Computed values

We ran MACE-MPA-0 (machine-learned potential) on CsNaMg2As2 (P4mm) and found that its V/N is 30 Å³/atom. When rhombohedral NaLi2As (R3m, #160) is calculated with GGA-PBEsol, the V/N is 21 Å³/atom. We ran r²SCAN on tetragonal AlBAs2 (P-4m2, #115) (ε_[001] = +0.8%, uniaxial) and found that its V/N is 18 Å³/atom. When tetragonal AgAuCuPSe4 (I-4, #82) is calculated with MS-PBEl, the V/N is 23 Å³/atom. When ReO3-type calcium hexafluorozirconate is calculated with r²SCAN+rVV10+SOC, the V/N is 19 Å³/atom. When tetragonal Rh4Cu (I4/m, #87) is calculated with PET-MAD-S 1.6 (machine-learned potential), the V/N is 13 Å³/atom. When orthorhombic ScInZr2O4 (Cmmm, #65) is calculated with rMS-RPBEl, the V/N is 13 Å³/atom. When monoclinic Al4N2PSb (Pm, #6) (ε_[001] = +1.5%, uniaxial) is calculated with BLYP, the V/N is 17 Å³/atom. We ran GGA-PBEsol on cubic V3SnN (Pm-3m, #221) and found that its V/N is 13 Å³/atom. When CsMgBeCl5 (P1) is calculated with PET-MAD-S 1.6 (machine-learned potential), the V/N is 29 Å³/atom. We ran GGA-PBEsol on hexagonal lithium zinc phosphide (LiZnP) (P6_3mc, #186) and found that its V/N is 15 Å³/atom. In experiments on LiZnP (F-43m), the volume is 16.08 Å³/atom (diffraction). We ran r²SCAN on hexagonal ordered Cs0.5Rb0.5LaO2 (P-6m2, #187) and found that its V/N is 20 Å³/atom.